Computed values

Ga4Al2PAs5 (space group No. 146), Bi dopant on an As site (site 2 of 3), 1 in every 20 substituted by GGA-PBEsol => substitution energy 1.19 eV
Y4AsP2 (space group No. 11), Lu dopant on an Y site (next to 4 P), 1 in every 16 substituted by r²SCAN => substitution energy 0.34 eV
AgZn2GaSe4 (space group Pm), Pb substituting for Ga, 1 in 4 by HSE (remark: doubtful: it includes the strain energy of another functional's geometry) => substitution energy 1.44 eV
rocksalt indium(II) selenide (space group No. 225), Ru dopant on an In site, 1 in every 16 substituted by GGA-PBEsol (remark: doubtful) => substitution energy 0.73 eV
HfSeH2 (space group R-3m), sheet, 2 layers by GGA-PBEsol => mean electron mass 0.69 electron masses
KLiCu2Br4 (space group I222), Na substituting for Li, 1 in 4 by HSE (remark: doubtful: it includes the strain energy of another functional's geometry) => substitution energy 0.16 eV
zirconium nickel germanide ZrNi6Ge6 (space group No. 162), Ga dopant on a Ge site (site 2 of 3), 1 in every 18 substituted by SOGGA => density of states within about 0.4 eV of the Fermi level 0.642 states/eV per atom
InSb2O4Br (space group No. 123), neutral In vacancy, supercell size: 32 atoms by HSE => calculated widest gap near the Fermi level 1.728 eV, calculated gap between filled and empty levels 0.000 eV
V2GaC MAX phase, Al dopant on a Ga site, 1 in every 8 substituted by HSE => substitution energy 0.01 eV
aluminum telluride Al2Te5 (space group No. 12), Ge dopant on an Al site, 1 in every 10 substituted by DFT-LDA (remark: doubtful) => net spin moment of the cell 0.412 μB, largest spin moment on one atom 0.097 μB
Zr5TaAsN5 (space group No. 1), middle pair by r2SCAN+SOC => density of states within about 0.4 eV of the Fermi level 0.321 states/eV per atom
iron cobalt boride FeCoB2 (space group No. 26) by OFR2 => net moment 0.26 μB per atom
K2TiO3 (space group Cmcm), Sr substituting for K, 1 in 12 by PBEsol+DMFT => largest lasting moment of a d shell in the paramagnet 0.884 μB, largest instantaneous moment of a d shell 1.422 μB
wurtzite InP (space group P63mc), Ru substituting for In, 1 in 24 by HSE (remark: doubtful: it includes the strain energy of another functional's geometry) => substitution energy 2.00 eV
HfZr4Ag (space group P4/mmm) by OFR2 => density of states within about 0.2 eV of the Fermi level 1.131 states/eV per atom
Zr4Pd4Cu4Ga2AlIn (space group I-42m) by SevenNet-l3i5 (machine-learned potential) => transverse speed of sound in a polycrystal 1.566 km/s, elastic Debye temperature 208.3 K
PdAsO4 (space group No. 109), Sn dopant on an As site, 1 in every 6 substituted by HSE => density of states within about 0.4 eV of the Fermi level 0.174 states/eV per atom
stannic selenide (SnSe2), Cl dopant on a Se site in a sheet, 1 in every 24 substituted by HSE => calculated widest gap near the Fermi level 1.394 eV, calculated gap between filled and empty levels 0.000 eV
Nb-Ir-Rh compound Nb2IrRh (space group No. 123) by HSE => density of states within about 0.4 eV of the Fermi level 0.671 states/eV per atom
TaW2 (space group I4/mmm), Ti substituting for W, 1 in 18 by r2SCAN+SOC => density of states within about 0.4 eV of the Fermi level 0.571 states/eV per atom
ordered Cd0.8Hg0.2S0.4Se0.6 (space group No. 1) by HSE => lattice constant a 4.276 Å, lattice constant b 6.043 Å, lattice constant c 11.32 Å
SrAg2Te2 (space group P-3m1), (11-20) surface, 13.9 Å film by HSE => mean distance to the nearest neighbour 2.912 Å, distance between the film's outermost nuclei 12.15 Å, shortest distance between two atoms 2.763 Å
Sc3CF3 (space group No. 148), sheet, layer count 1 by r2SCAN+D3(BJ)-ATM => work function 3.28 eV
NiBi2F8, neutral F vacancy (next to 2 Ni) in a sheet, 33-atom cell by HISS => electron affinity 4.27 eV
hafnium tantalum silicide HfTa3Si2 (space group No. 42), neutral Ta vacancy (next to 3 Hf, 4 Si and 8 Ta), 36-atom simulation cell, with respect to the elemental phases by GGA-PBEsol => defect formation energy 2.71 eV
lanthanum silver aluminum germanide La3AgAl3Ge2 (space group No. 189), (10-10) surface, 18.9 Å slab by r²SCAN => mean distance to the nearest neighbour 2.855 Å, distance between the film's outermost nuclei 18.01 Å, shortest distance between two atoms 2.613 Å
ordered Cd0.5Zn0.5SnAs2 (space group No. 82), neutral antisite Sn on the As sublattice, 40-atom simulation cell, with respect to the elemental phases by r²SCAN => defect formation energy 1.32 eV
SrMg2Cu2Sn2 (space group R-3m) by DFT-LDA => density of states within about 0.4 eV of the Fermi level 0.227 states/eV per atom
zirconium nickel indium selenide ZrNiInSe3 (space group No. 63), neutral antisite Ni on the Zr sublattice, supercell size: 36 atoms by DFT-LDA => density of states within about 0.4 eV of the Fermi level 0.647 states/eV per atom
Ta3NbMoS10 (space group Cm), Cl substituting for S (site 7 of 10), 1 in 30 by r2SCAN+D3(BJ) => substitution energy -0.62 eV
scandium indium oxide Sc6In2O (space group No. 225), (111) surface, 20.5 Å slab by GGA-PBEsol => density of states within about 0.2 eV of the Fermi level 1.150 states/eV per atom
wolframite-type GaTaO4 (space group P2/c) by HSE => lattice constant a 4.599 Å, lattice constant b 5.580 Å, lattice constant c 4.969 Å, density 8.198 g/cm³, mean distance to the nearest neighbour 1.929 Å, mean distance from Ta to its 6 nearest neighbours 1.996 Å [expt.: a = 4.594, b = 5.572, c = 4.968 Å (powder XRD, on the paper's own axes)]